| compound | space group | case | functional | remark | result | observed |
|---|---|---|---|---|---|---|
| rhenium cobalt boride Re$_{2}$CoB$_{2}$ | P4/mbm, no. 127 | - | PBEsol | - | mean atomic volume 9.8 Å^3/atom | - |
| nickel | Fm$\bar{3}$m, no. 225 | spins alternating (001) planes | WC | - | net magnetic moment μ 0.00 μ_B/atom | Ni (Fm-3m): saturation moment per atom 0.604 μB (extrapolated to 0 K) |
| B2 MnNi | Pm$\bar{3}$m, no. 221 | - | PBEsol | not the ground state | net magnetic moment μ 0.00 μ_B/atom | - |
| MoBC | P$\bar{6}$m2, no. 187 | - | PBEsol | - | mean atomic volume 8.4 Å^3/atom | - |
| B3 aluminum antimonide | - | - | PBE | - | relative permittivity ε$_{r}$ (electronic contribution, averaged over directions) 11.73 | electronic permittivity 10.24 (cubic) |
| Zr-Au compound ZrAu$_{2}$ | I4/mmm, no. 139 | - | r2SCAN | - | mean atomic volume 18.7 Å^3/atom | - |
| WCrP2Cl2 | P-6m2 | at 1 GPa | LDA (VWN) | - | density of states within about 0.2 eV of the Fermi energy 0.817 states/eV per atom | - |
| Ga$_{3}$NPAs | P3m1, no. 156 | - | PBE | - | mean atomic volume 19.0 Å^3/atom | - |
| wurtzite magnesium sulfide | P6$_{3}$mc, no. 186 | -1.6% biaxial strain in the (0001) plane | GW (G₀W₀@PBE) | - | calculated band-gap energy 5.26 eV | - |
| GaB$_{2}$N$_{2}$As | P3m1, no. 156 | at 10 GPa | PBE | - | mean atomic volume 10.1 Å^3/atom | - |
| hafnium osmium silicide HfOsSi | P$\bar{6}$2m, no. 189 | -2.4% uniaxial strain along [11-20] | r2SCAN | - | strain energy per atom 9.360 meV per atom; stress along the uniaxial loading direction (positive for tension) -8.026 GPa | - |
| lanthanum zinc chromium oxide La$_{2}$Zn$_{2}$CrO$_{7}$ | P$\bar{4}$2$_{1}$m, no. 113 | - | PBE+U | - | E$_{f}$ -2.71 eV/atom | - |
| gallium(II) sulfide | P6$_{3}$mc, no. 186 | - | PBE+D3(BJ) | - | electron effective mass m* 0.49 m₀ | - |
| Zn-Pb compound ZnPb$_{3}$ | P6$_{3}$/mmc, no. 194 | - | PBE | - | density of states within about 0.2 eV of the Fermi energy 0.484 states/eV per atom; total-energy difference E − E_Fm$\bar{3}$m -1.76 meV per atom | - |
| ordered Sn$_{0.125}$Si$_{0.375}$Ge$_{0.5}$ | I$\bar{4}$2m, no. 121 | +3.6% shear strain between [001] and [110] | GFN1-xTB (tight binding) | without LO-TO splitting | top zone-centre optical mode 354 cm-1 | - |
| In2Ga2P3Sb | Amm2 | +1.5% shear strain between [001] and [010] | PBEsol | - | nearest-neighbor distance averaged over all atoms 2.461 Å; shortest P–neighbor distance in the first coordination shell 2.388 Å; longest P–neighbour distance in the first coordination sphere 2.607 Å | - |
| Pd-Ag-Sn compound Pd$_{3}$Ag$_{3}$Sn$_{2}$ | R$\bar{3}$m, no. 166 | on the lattice of Pd3Cu3Sn2 | PBEsol | - | density of states within about 0.2 eV of the Fermi energy 0.303 states/eV per atom | - |
| ScZnGe | P-62m | - | vdW-DF-C09 | without LO-TO splitting | top zone-centre optical mode 245 cm-1 | - |
| rutile-type tungsten dioxide | - | - | r2SCAN | - | density of states within about 0.2 eV of the Fermi energy 0.270 states/eV per atom; G$_{Hill}$ 164.7 GPa; Hill Young's modulus E$_{H}$ 421.3 GPa; c$_{11}$ 470.1 GPa; c$_{12}$ 350.4 GPa; c$_{13}$ 168.0 GPa | - |
| ordered In$_{0.4}$Ga$_{0.6}$P | C2, no. 5 | - | PBEsol | - | calculated band-gap energy 0.95 eV | In0.4Ga0.6P (alloy, F-43m): band gap 1.85 eV (approximate; 30-35 nm film made by In ion implantation of GaP(111) and annealing) |
| ordered In$_{0.75}$Al$_{0.25}$Sb | Pmmm, no. 47 | - | PBEsol | - | density of states within about 0.2 eV of the Fermi energy 0.479 states/eV per atom | - |
| potassium copper hydride KCuH$_{3}$ | I4/mcm, no. 140 | +2.4% uniaxial strain along [110], other dimensions held | r2SCAN | doubtful: the gap is so narrow that the bands may be crossed or inverted | calculated band-gap energy 0.14 eV | - |
| Ge$_{2}$Au$_{2}$Te$_{5}$ | P3m1, no. 156 | P3m1 order with 14% unlike pairs | r2SCAN | doubtful: it includes the strain energy of another functional's geometry | ΔE relative to the P$\bar{3}$m1 ordered structure (29% unlike pairs) -24.22 meV per atom | - |
| sodium manganese vanadium oxide Na$_{2}$Mn$_{3}$VO$_{8}$ | R$\bar{3}$m, no. 166 | - | WC | - | net magnetic moment μ 0.74 μ_B/atom | - |
| bismuth telluride | - | two-dimensional structure | PBE | - | lowest q = 0 optical phonon frequency ν$_{opt}$ (minus sign if imaginary) 35.76 cm-1 | - |
| Li-Pb compound LiPb | Fd$\bar{3}$m, no. 227 | - | optB86b-vdW | - | mean atomic volume 25.3 Å^3/atom | LiPb (R-3m): volume 22.21 Å³/atom (diffraction) |
| YLuSi$_{2}$O$_{7}$ | C2, no. 5 | - | r2SCAN | - | electron effective mass m* 0.51 m₀ | - |
| iron phosphate | Cmcm, no. 63 | spins alternating (001) planes | rSCAN | - | maximum local spin moment 4.149 μB | FePO4 (Pnma): ordered moment 4.15 μB (for Fe, at 2 K, by neutron diffraction, on a powder) |
| rock-salt indium monotelluride | - | - | SevenNet-0 (machine-learned potential) | - | mean atomic volume 31.3 Å^3/atom | volume 29.22 Å³/atom (diffraction) |
| Sc2GeSiO7 | Cm | +0.8% biaxial strain in the (001) plane | rigid-ion Morse (force field) | - | strain energy per atom 0.973 meV per atom; average in-plane stress (tensile positive) 1.603 GPa | - |
| scandium gallium nitride Sc$_{5}$GaN$_{6}$ | P$\bar{6}$m2, no. 187 | - | HSE06 | - | calculated band-gap energy 2.13 eV | - |
| cubic aluminum nitride | F$\bar{4}$3m, no. 216 | +1.5% uniaxial strain along [111] | PBEsol | - | calculated minimum direct band gap 3.772 eV | AlN (F-43m): smallest direct gap 5.93 eV (film, spectroscopic ellipsometry) |